Computed values

PET-MAD-S 1.6 (machine-learned potential) run on Rb in Im-3m finished: mean atomic volume = 94 Å^3/atom; vs measured: volume = 88.23 Å³/atom (77 K, diffraction)